Simulation summary

| Compound | Space group | Case | Functional | Calculated band gap [eV] | lab value |
|---|---|---|---|---|---|
| SiV2 | I4/mcm | at the lattice parameters of Mo2Si | PBEsol+DMFT | 0.0 | - |
| C3GePb3Sn | Cm | - | PBEsol+D3(BJ) | 0.0 | - |
| Cl6GeK2Mg | R-3 | - | DD-r²SCANH | 5.7 | - |
| AgLaS3Sr | C2/m | - | HSE06 | 1.9 | - |
| AsFO | Pna21 | +2% [001] uniaxial strain | HSE06+D3(BJ) | 5.4 | - |
| AgHgInS3 | Cm | - | HSE06 | 0.8 | - |
| MoS3SeW | P3m1 | under 1 GPa | LDA | 0.6 | - |
| Cu2InGaTe4 | I-4 | +2.25% biaxial strain in the (110) plane, other dimensions held | PBEsol | 0.0 | Cu2InGaTe4 (alloy, I-42d): band gap = 1.27 eV (film, optical absorption) |
| Sc2InGaN4 | R3m | - | B1WC | 2.1 | - |
| Hf2O5SZn2 | P1 | - | RS-DDH | 4.0 | - |
| Pd3S2 | R32 | - | HSE03 | 0.0 | - |
| Ca3MgO4 | P-43m | - | HISS | 5.2 | - |
| AlAs3Ni4 | P-6m2 | - | HSE12s+SOC | 0.0 | - |
| LaRb2S4Sc | P2/m | - | HSE06 | 3.0 | - |
| AgAlS2 | R3m | - | HSE06 | 2.7 | AgAlS2 (I-42d): band gap = 3.13 eV (single crystal, room-temperature gap) |
| HgLaSi | I41md | - | PBEsol | 0.0 | - |
| Ga2Ge3La4Si3 | C2 | - | r²SCAN+SOC | 0.0 | - |
| NaScSe2 | P-3m1 | - | HSE06 | 2.2 | - |
| Ba5SrB2P2O6 | P-6m2 | - | GW (G0W0@HSE06) | 3.4 | - |
| LaNiZn4 | P-6m2 | - | HSE12s | 0.0 | - |
| Al6Nb2Pt3Ta | Cmmm | - | r2SCAN | 0.0 | - |
| In2HfN2 | R-3m | - | LDA | 0.2 | - |
| Cs2CaCl2I2 | I4/mmm | +1.5% uniaxial strain along [100] | HSE06 | 5.4 | - |
| NaIn3P2Te2 | P-4m2 | on the lattice of AgIn3P2Te2 | GAM | 0.5 | - |
| PtRh2Ti3 | P4/mmm | - | LDA | 0.0 | - |
| Ru3W | Pmm2 | - | TM | 0.0 | - |
| I5K3Li2 | Imm2 | - | LDA | 3.5 | - |
| CdCl6CsTl | P312 | ε_biax = +0.75% in the (0001) plane | r2SCAN | 2.9 | - |
| Ag3Ga | P-6m2 | - | HSE06 | 0.0 | - |
| GaKS2 | C2/c | - | PBEsol+SOC | 3.1 | - |
| Ge3Hf4Nb2SiTa2 | C2 | - | OFR2 | 0.0 | - |
| CdCu2SSeSiTe2 | Cm | sheared by +2.4% between the [100] and [010] axes | DD-r²SCANH | 1.3 | - |